When AuIn (space group P63/mmc) is calculated with HSEsol+SOC, the mean atomic volume is 21.5 Å³ per atom.

As measured, unstrained CdTe (F-43m) has a volume of 34.01 Å³/atom (diffraction). We ran r²SCAN on wurtzite CdTe (space group P63mc) (+1.5% biaxial strain in the (11-20) plane) and found that its mean atomic volume is 35.8 Å³ per atom.

As measured, Nb3As (P42/n) has a volume of 17.22 Å³/atom (diffraction). We ran PET-OMat-S (machine-learned potential) on cubic Nb₃As (space group #223) and found that its mean atomic volume is 17.3 Å³ per atom.

When orthorhombic Ga₂Al₄N₃As₃ (space group #25) is calculated with GGA-PBEsol, the mean atomic volume is 15.6 Å³ per atom.

When tetragonal Al₂AsSb (space group #115) (-2.4% equibiaxial strain in (001)) is calculated with SCAN+rVV10, the mean atomic volume is 25.2 Å³ per atom.

When TiMoAlN (space group P-6m2) is calculated with r²SCAN, the mean atomic volume is 13.0 Å³ per atom.

Measurements on CuInS2 (I-42d) find a volume of 21.20 Å³/atom (diffraction). When chalcopyrite CuInS2 (space group I-42d) is calculated with r²SCAN, the mean atomic volume is 21.2 Å³ per atom.

Measurements on unstrained CoPt3 (Pm-3m) find a volume of 14.06 Å³/atom (diffraction). When monoclinic CoPt₃ (space group #12) (+2.4% equibiaxial strain in (001)) is calculated with HSE12s, the mean atomic volume is 15.2 Å³ per atom.

When Y2In2S (space group R-3m) is calculated with HSE12s+SOC, the mean atomic volume is 26.5 Å³ per atom.

We ran HSE on MgScInZn (space group Pmmm) and found that its mean atomic volume is 20.3 Å³ per atom.

We ran LDA on cubic MgZr₃P (space group #221) and found that its mean atomic volume is 22.6 Å³ per atom.

When orthorhombic TiCuB (space group #63) (-0.75% equibiaxial strain in (001)) is calculated with HSE, the mean atomic volume is 10.7 Å³ per atom.

When tetragonal Cs₂SbOCl₅ (space group #107) is calculated with HSE, the mean atomic volume is 31.7 Å³ per atom.

Experiment gives TaNO (C2/m) a volume of 13.51 Å³/atom (diffraction). When TaNO (space group C2/m) is calculated with PET-MAD-S 1.6+D3(BJ) (machine-learned potential), the mean atomic volume is 13.3 Å³ per atom.

We ran r2SCAN+rVV10 on tetragonal lead scandium niobate (space group #123) and found that its mean atomic volume is 13.3 Å³ per atom.

When Ti3AuN (space group Pm-3m) (+3% biaxial strain in the (001) plane) is calculated with GGA-PBEsol, the mean atomic volume is 14.2 Å³ per atom.

When tetragonal LuScTi₄Co₆ (space group #139) is calculated with MACE-MPA-0 (machine-learned potential), the mean atomic volume is 14.2 Å³ per atom.

We ran rVV10 on hexagonal SnSTe (space group #186) and found that its mean atomic volume is 27.7 Å³ per atom.

When orthorhombic Sc₂Zn (space group #63) is calculated with GGA-PBEsol, the mean atomic volume is 19.7 Å³ per atom.

We ran r²SCAN on tetragonal Ga₄SiGeTe₂ (space group #82) and found that its mean atomic volume is 26.2 Å³ per atom.

When hexagonal BaGeSi (space group #187) is calculated with rev-vdW-DF2, the mean atomic volume is 27.6 Å³ per atom.

We ran vdW-DF3-opt2 on orthorhombic Cs₂H₂FI₃ (space group #42) and found that its mean atomic volume is 37.4 Å³ per atom.

When rhombohedral Mg₂Ga₃AlO₈ (space group #160) (-0.75% equibiaxial strain in (0001)) is calculated with PET-OMAD-S (machine-learned potential), the mean atomic volume is 10.0 Å³ per atom.

When Hf4AuC2As (space group P-6m2) is calculated with r²SCAN, the mean atomic volume is 16.1 Å³ per atom.

We ran HISS on orthorhombic CdPtSn₂O₆ (space group #65) (at a pressure of 6 GPa) and found that its mean atomic volume is 11.9 Å³ per atom.

In the lab, unstrained RuO2 (P42/mnm) shows a volume of 10.45 Å³/atom (diffraction). We ran r2SCAN+SOC on rutile-type ruthenium dioxide (+3% equibiaxial strain in (110)) and found that its mean atomic volume is 10.9 Å³ per atom.

We ran HSE on orthorhombic SiGe (space group #38) and found that its mean atomic volume is 21.4 Å³ per atom.

When tetragonal SrAu₄ZnIn (space group #119) is calculated with SevenNet-l3i5 (machine-learned potential), the mean atomic volume is 21.0 Å³ per atom.

When hexagonal TaCu₂ (space group #191) is calculated with GGA-PBEsol, the mean atomic volume is 13.3 Å³ per atom.

We ran PET-OMat-S (machine-learned potential) on Y3Ru2Cd (space group P4/mmm) and found that its mean atomic volume is 22.2 Å³ per atom.

When trigonal Hf₃SSe₅ (space group #157) is calculated with HSE06+D3, the mean atomic volume is 25.1 Å³ per atom.

We ran OFR2 on orthorhombic CaAuAg (space group #44) and found that its mean atomic volume is 21.9 Å³ per atom.